Calculated properties

(010) beta-WP2 surface, 22.4 Å film; PBE; calculated bandgap energy 0.0 eV [measured: bulk WP2 (Cmc21): band gap = 0 eV (a metal, no gap)]
(11-20) ZnCdSrAs2 surface in P3m1, 6.5 Å film; PBE; calculated bandgap energy 0.4 eV
MgZnO2 in R-3m, (11-20) surface, 9.0 Å film; HSE06@PBE; calculated bandgap energy 2.9 eV [measured: Mg0.5Zn0.5O (alloy): band gap = 4.5 eV (film, metastable solid solution)]
YInH6O6 in P-6; B3LYP; calculated bandgap energy 5.1 eV